Simulation summary

Measurements on Ge (Fd-3m) find a volume of 22.64 Å³/atom (298 K, diffraction). Within Tersoff (force field), diamond-cubic Ge (Fd-3m) is found to have a cell volume per atom of 22.6 Å³ per atom. Measurements on unstrained ZrSe3 (P21/m) find a volume of 23.89 Å³/atom (diffraction). Within PBE+D3(BJ), ZrSe<sub>3</sub> (zirconium triselenide) (No. 11) (ε_[010] = +2%, uniaxial) is found to have a cell volume per atom of 23.2 Å³ per atom. Within DFT (PBEsol), HfTiO<sub>4</sub> (hafnium titanate) (No. 88) is found to have a cell volume per atom of 10.5 Å³ per atom. Within PBE+D3(BJ), CuInH<sub>2</sub>O<sub>2</sub> (No. 115) (pressure: 4 GPa) is found to have a cell volume per atom of 10.3 Å³ per atom. Ni<sub>2</sub>Pt<sub>3</sub>Co<sub>2</sub>Pd (No. 99) was studied in RPBE, where its cell volume per atom equals 13.7 Å³ per atom. As measured, CaV2P2O10 (Fdd2) has a volume of 11.15 Å³/atom (293 K, diffraction). CaV2P2O10 (Fdd2) was studied in PBE+U, where its cell volume per atom equals 11.5 Å³ per atom. Measurements on K2Si4O9 (P63/m) find a volume of 12.00 Å³/atom (diffraction). K<sub>2</sub>Si<sub>4</sub>O<sub>9</sub> (potassium tetrasilicate) (No. 2) was studied in MACE-MPA-0 (machine-learned potential), where its cell volume per atom equals 16.8 Å³ per atom. Within MACE-MPA-0 (machine-learned potential), SnZrSr<sub>2</sub>O<sub>6</sub> (No. 87) is found to have a cell volume per atom of 14.0 Å³ per atom. Pb2ZrTiO6 (Pmm2) was studied in DFT (PBE), where its cell volume per atom equals 14.3 Å³ per atom. Within PET-OMat-S (machine-learned potential), ZrSiC<sub>2</sub> (No. 156) is found to have a cell volume per atom of 13.5 Å³ per atom. In the lab, CuCr2S4 (Fd-3m) at ambient pressure shows a volume of 16.88 Å³/atom (diffraction). Within DFT (PBEsol), spinel copper thiochromite (pressure: 1.5 GPa) is found to have a cell volume per atom of 16.1 Å³ per atom. Experimentally, LiO (P63/mmc) has a volume of 8.47 Å³/atom (diffraction). LiO (lithium peroxide) (No. 189) was studied in DFT (PBEsol), where its cell volume per atom equals 8.1 Å³ per atom. Within rev-vdW-DF2, NbW2MoSe8 (Pmm2) (-1% uniaxial strain along [001]) is found to have a cell volume per atom of 20.7 Å³ per atom. Within DFT (PBEsol), WNb (No. 65) is found to have a cell volume per atom of 16.5 Å³ per atom. Within r2SCAN meta-GGA, SrInTiO4 (I4mm) (at 5 GPa) is found to have a cell volume per atom of 12.9 Å³ per atom. Al<sub>3</sub>Hf<sub>3</sub>C<sub>5</sub> (No. 194) (-1% (0001) biaxial strain) was studied in r2SCAN meta-GGA, where its cell volume per atom equals 11.7 Å³ per atom.